According to r²SCAN+rVV10, the 180° domain boundary on (10-10) in wurtzite GaN (the zigzag inversion boundary IDB*, at +1% biaxial strain across the polar axis) (remark: not checked against measurements; small changes of the gap are unreliable) has a computed band gap (of a single domain, on the supercell's k-mesh) of 2.26 eV, a computed band gap (with the walls, on the supercell's k-mesh) of 2.23 eV, a valence band edge relative to a single domain's of 0.05 eV and a conduction band edge relative to a single domain's of 0.02 eV.
At the transition-state theory on r²SCAN on r²SCAN+rVV10 geometries level, one HF molecule in amorphous phase of SiO2 (remark: not checked against measurements; a learned potential made the glass; may hold only below about 10^4 Pa; uncertain by an order of magnitude or more; a real film may be far more permeable; in some cells a lower path may be missing, or one of the path's saddles is unconfirmed, so the barrier may be too low) shows a log10 of the permeability in mol/(m s Pa) (dilute gas, 25 °C, median over 5 cells) of -18.1.
At the scalar-relativistic MP2 level, the isolated neutral Se–Rh diatomic system (lowest electronic state found, relative to the separate atoms) (remark: not checked against measurements) shows an interaction energy (0.45 Å apart) of 3194.0 eV, an interaction energy (0.5 Å apart) of 2269.4 eV, an interaction energy (0.6 Å apart) of 1219.0 eV, an interaction energy (0.7 Å apart) of 714.3 eV, an interaction energy (0.8 Å apart) of 440.0 eV and an interaction energy (0.9 Å apart) of 275.5 eV.
At the HSE06 level, a W substitutional on Hf (W(Hf)) in monoclinic HfO2 (remark: spin-orbit coupling matters here, and is left out; less sure for a partly filled d or f shell; a charge may not be stable; the host's gap may be too narrow) shows a transition level above valence band (0/-1) of 5.24 eV, a transition level below conduction band (0/-1) of 0.44 eV, a transition level above valence band (-1/-2) of 5.46 eV and a transition level below conduction band (-1/-2) of 0.22 eV.
At the transition-state theory on rev-vdW-DF2//r²SCAN+rVV10 level, the reaction Ru(chd)(CO)3 → RuC9H8O3(NH2)* (in which the surface's Si-N bond parts, with what it took from the surface in brackets; Ru(chd)(CO)3 = tricarbonyl(1,3-cyclohexadiene)ruthenium) at a full inhibitor layer of acetylacetone (enol) (bound by Hacac + NH2* → C5H7O2* + NH3; 3.4 per nm²), less one molecule per cell, on a-Si3N4 surface bearing 4.3 NH2 groups and 4.3 NH groups per nm² (1.16 nm² cell, gas at 10 Pa) (remark: not checked against measurements; a lower path may exist; its edge-sharing tetrahedra may be unusually reactive; one patch of a glass that a learned potential made; the product can fall back, so it assumes a further step that takes 1 s; the slab has a lower form; with estimated vibrations) shows a log10 of the net rate per site in s⁻¹, ignoring competing reactions (150 °C) of -22.1, a log10 of the net rate per site in s⁻¹, ignoring competing reactions (250 °C) of -20.9 and a log10 of the net rate per site in s⁻¹, ignoring competing reactions (350 °C) of -20.1.
According to LAK + Landauer transport, N in the asymmetric 52.2° Σ75 (3 -4 0)/(2 -11 10) boundary of a bcc Mo bicrystal (lowest arrangement found, 5.37 solute atoms per nm²) (remark: the same calculation in r2SCAN missed its lab check on pure metals' clean boundaries) has a specific resistance added to the clean boundary's of 0.243 fΩ m², a specific resistance of 1.24 fΩ m², a mean electron reflection probability (incident from the (3 -4 0) grain) of 58.9 %, a mean electron reflection probability (incident from the (2 -11 10) grain) of 58.2 % and a Landauer conductance per area of 0.4713 ×10¹⁵ S/m².
At the scalar-relativistic r²SCAN level, an isolated pair of neutral Co and Os atoms (lowest electronic state found, classical scattering by the repulsive part of the potential, by centre-of-mass energy) (remark: not checked against measurements) shows a momentum-transfer cross section (at 100 eV) of 3.97 Å², a momentum-transfer cross section (at 300 eV) of 2.65 Å², a momentum-transfer cross section (at 1000 eV) of 1.56 Å² and a momentum-transfer cross section (at 3000 eV) of 0.881 Å².
At the rev-vdW-DF2 level, rock-salt VC in Fm-3m shows a volume of 8.9 Å³/atom. Experiment gives it a volume of 9.14 Å³/atom (diffraction).
At the ωB97M-V/SMD//B3LYP-D4 level, the aqueous cleavage of the Si-O bond of Si(OSiH3)2F-OSiH3 (a cluster model of SiO2) by NH2O⁻ (3 further explicit waters, etchant at 1 mol/L, associative path) (remark: this method missed its lab check) shows an electronic energy of the product complex relative to the separated reactants of -108.9 kJ/mol.
At the ωB97M-V//ωB97X-D3(BJ) level, the gas-phase protolysis Pt(MeCp)(CH3)3 + HCOOH → Pt(HCOO)(MeCp)(CH3)2 + CH4 shows a Eckart tunneling factor at the highest transition state (100 °C) of 1.1, a Eckart tunneling factor at the highest transition state (200 °C) of 1.1, a Eckart tunneling factor at the highest transition state (300 °C) of 1 and a Eckart tunneling factor at the highest transition state (400 °C) of 1.
At the PBEsol ΔSCF on HSE06 geometries level, an O atom (bonded to 1 C at 1.45 Å and 1 Si at 1.68 Å with an angle of 120°; 4.1 Å from the defect's centre; 0.5 Å into the amorphous SiO2 from the interface at the C face (000-1) of 4H-SiC) at an O vacancy (charge -1; spin moment 1 μB; 1.7 Å into the amorphous SiO2 from the interface at the C face (000-1) of 4H-SiC) in a stack of SiO2 on 4H-SiC(0001) and (000-1) (remark: atoms' shifts narrowly missed their lab check; one small model of the interface) shows an initial-state part of the O 1s shift (relative to the same atom without the defect) of -0.37 eV and a final-state (screening) part of the O 1s shift (relative to the same atom without the defect) of 0.11 eV.
According to HSE06, C on O's site in wurtzite ZnO in P63mc (in its lowest form at each charge) (remark: not checked against measurements) has a lowest principal value of the elastic dipole (positive if it expands the crystal) (charge 0) of 1.1 eV, a middle principal value of the elastic dipole (positive if it expands the crystal) (charge 0) of 1.9 eV and a highest principal value of the elastic dipole (positive if it expands the crystal) (charge 0) of 5.7 eV.
At the ωB97X-D3(BJ) level, gaseous Ir(O2CH)2⁻ (singlet, anion of: bis(formato)iridium) (remark: a ground state's spin is unsure) shows a Hirshfeld charge on the Ir atom of -0.18 e and a Hirshfeld charge on each formato ligand of -0.41 e.
According to PBEsol, a (001) superlattice of anatase TiO2 and SiO2 (1 and 1 cation planes in turn, stress-free, space group I-4m2) (remark: not checked against measurements) has a lowest zone-center optical phonon (12-atom cell, no LO-TO splitting) of 139 cm-1 and a highest zone-center optical phonon (12-atom cell, no LO-TO splitting) of 876 cm-1.
At the r²SCAN+rVV10 level, Sr-doped polar orthorhombic HfO2 (Pca2₁) with Sr on 3.12% of cation sites and charge-compensating vacancies on 1.56% of O sites ((001) film at -3% biaxial strain, one quasi-random Hf31SrO63 cell, uniform polarization reversal with the polar and spacer layers swapping roles) (remark: this method missed its lab check; real films switch at far lower fields) shows an intrinsic coercive field from the path's steepest slope (forward) of 16.9 MV/cm and an intrinsic coercive field from the path's steepest slope (backward) of 15.6 MV/cm.
At the RPBE on r²SCAN geometries level, substitutional Ti on the Ta site in amorphous Ta50N32O18 (mean over sites) (remark: not checked against measurements; a learned potential made the glass; sites were chosen for an easy hop of the host's atom) shows a binding energy to a neighbouring Ta vacancy (positive if they attract) of -0.03 eV, a barrier to hop into a neighbouring Ta vacancy of 1.03 eV and an activation energy of the vacancy hop relative to Ta's own (barrier difference less binding) of -0.38 eV.